Calculated properties

crystal  symmetry  case  theory  remark  result  experimental value
CaO(100)/AgInO$_2$(01$\bar{1}$2) interface  -  -  r2SCAN+rVV10 with HSE06 band edges  -  valence offset (film less substrate) -0.468 eV; conduction offset (film less substrate) 3.23 eV  -
Fm-3m NaBr(100) on Cmc21 Ag2GeS3(110)  -  -  r2SCAN+rVV10  -  work of separation 0.216 J/m²; shortest distance across 2.59 Å; interface dipole -0.852 eV  -
BaTe(100)/Rb$_2$PtS$_2$(001)  -  -  r2SCAN+rVV10  -  work of separation 0.310 J/m²; shortest distance across 3.72 Å; interface dipole 1.17 eV  -
junction between CdSe and In$_{0.875}$Al$_{0.125}$P, strained to CdS$_{0.5625}$Se$_{0.4375}$ (110)  -  -  HSE06 + SOC  this method failed a lab check: barrier for electrons  electron barrier from the first layer into the second 0.266 eV  -
Er3Si5 on Si(001)  -  -  r2SCAN with HSE06 band edges  4f levels left out  electron barrier 0.174 eV; hole barrier 0.945 eV  -
P42/mnm MgF2(100) on P2/c YTaO4(010)  -  -  r2SCAN+rVV10 with HSE06 band edges  -  valence offset (film less substrate) -2.26 eV; conduction offset (film less substrate) 1.74 eV  -
TiAl$_3$(101)/LiNbO$_2$(0001)  -  -  r2SCAN+rVV10  this method failed a lab check: work of separation  work of separation 0.711 J/m²  -
Fm-3m CaS(100) on I4/mmm K2MgH4(001)  -  -  r2SCAN+rVV10 with HSE06 band edges  -  valence offset (film less substrate) 0.286 eV; conduction offset (film less substrate) -0.922 eV  -
V on amorphous ZrO$_2$  -  -  r²SCAN  a learned potential made the glass  work function of the parted electrode 3.95 eV; unrelaxed work of separation 3.98 J/m²  -
KCl(100)/ZnTe(110), lattice match 2  -  -  r2SCAN+rVV10  -  work of separation 0.167 J/m²; shortest distance across 2.46 Å; interface dipole -1.16 eV  -
B2 NiBe  -  -  r²SCAN  -  shear modulus 70 GPa; Young's modulus 188 GPa  Young's modulus 186 GPa (B2)
CsCl-type FeAl  -  no spin  r²SCAN  -  volume 11 Å³ per atom  FeAl (Pm-3m): volume 12.32 Å³/atom (diffraction)
Ba$_7$SrPb$_4$Ti$_4$O$_{24}$  P$\bar{4}$3m, #215  -  r²SCAN  -  shear modulus 85 GPa; Young's modulus 214 GPa  -
film of LaCu$_2$(10$\bar{1}$1) on BaSnO$_3$(100)  -  -  r2SCAN+rVV10 with HSE06 band edges  this method failed a lab check: a barrier's change between two metals on one substrate  electron barrier -0.533 eV; hole barrier 3.12 eV  -
Fm-3m Au(100) on Pm-3m KZnF3(100)  -  -  r2SCAN+rVV10 with HSE06 band edges  this method failed a lab check: a barrier's change between two metals on one substrate  electron barrier 3.17 eV; hole barrier 3.21 eV  -
Cd$_{16}$O$_3$S$_{13}$  P$\bar{4}$m2, #115  -  r2SCAN+rVV10  -  magnetic moment 0.0 μB per atom  -